Simulation summary

Crystal; Space group; System; Theory; Remark; ω_max(Γ) [cm⁻¹]; lab value
InAl3Se4; P63mc; at 3 GPa; CHGNet 0.3.0+D3(BJ) (machine-learned potential); without LO-TO splitting; 426; -
NiCuW₂; Pmm2; -; PBEsol; "doubtful: differences from other cells or methods may come from unequal k-meshes, smearings or other settings; without LO-TO splitting"; 247; -
zinc-blende GaSb; F-43m; +3.6% shear strain between [001] and [110]; N12; without LO-TO splitting; 223; GaSb (F-43m): highest zone-centre phonon 226 cm⁻¹ (by Raman scattering, on a bulk sample)
HfRuNiAl; F-43m; -; PET-OMat-S (machine-learned potential); without LO-TO splitting; 271; -
Te; P3121; +3% shear strain between [0001] and [1-100]; optB88-vdW; without LO-TO splitting; 128; unstrained Te (crystalline tellurium, P3121): highest zone-centre phonon 142 cm⁻¹ (Raman scattering)
Zr3S2Se4; P3m1; -; r²SCAN+rVV10; without LO-TO splitting; 323; -
Al₃InN₄; P3m1; [0001] axis strained uniaxially by +1%; r2SCAN; without LO-TO splitting; 827; -
TiTeSe₂S₂; P-1; -; rVV10; without LO-TO splitting; 292; -
Cu₂Ni₆C; Fm-3m; -; PBEsol; without LO-TO splitting; 685; -
Sc₂Ba₂Si₂O; I4/mmm; -; PBEsol; without LO-TO splitting; 373; -
InAg₅O₄; P2/m; -; PBEsol; without LO-TO splitting; 456; -
Cd2Zn4S3Se3; P3m1; +1% biaxial strain in the (10-10) plane, other dimensions held; r2SCAN; without LO-TO splitting; 317; -
GaSiO3; P-31m; +2.25% shear strain between [0001] and [11-20]; PBEsol; without LO-TO splitting; 800; -
LuAuOS; Cmme; -; PBEsol; without LO-TO splitting; 521; -
Ta2Nb2MoP5; P-6m2; -; PET-OMat-S (machine-learned potential); without LO-TO splitting; 416; -
TaLaBa₂Se₆; R-3; -; r2SCAN; without LO-TO splitting; 250; -
AuFe₄Zr; F-43m; -; PBEsol; without LO-TO splitting; 319; -
NbTiC₂; P-6m2; -; r2SCAN; without LO-TO splitting; 658; -
Al₂Ga₃P₃Sb₂; R3m; -; PBEsol; without LO-TO splitting; 429; -
InNa₂I₃; Immm; -; r2SCAN; without LO-TO splitting; 136; -
Zr₂S₃Te; P3m1; biaxial ε_∥ = +0.5%, (0001) plane; r²SCAN+rVV10; without LO-TO splitting; 326; -
infinite-layer CuCaO₂; -; (100)-plane biaxial strain: +3%, cell clamped out of plane; r2SCAN; without LO-TO splitting; 589; CuCaO2 (infinite-layer, P4/mmm): highest zone-centre phonon 573 cm⁻¹ (film, 300 K, infrared reflectivity)
RhPt₃Ca₂; R-3m; -; HSE06; without LO-TO splitting; 236; -
magnesium acetylide; P4₂/mnm; biaxial ε_∥ = +1.6%, (110) plane; LDA; without LO-TO splitting; 1967; -